Simulation summary

optB86b-vdW run on RuGa2 (Fddd) finished: a-axis lattice constant = 4.753 Å, length of lattice vector b = 8.218 Å, unit-cell parameter c = 8.717 Å [expt.: a = 8.19, c = 8.712 Å (orthorhombic TiSi2 type, ceramic, powder XRD, on the paper's own axes)]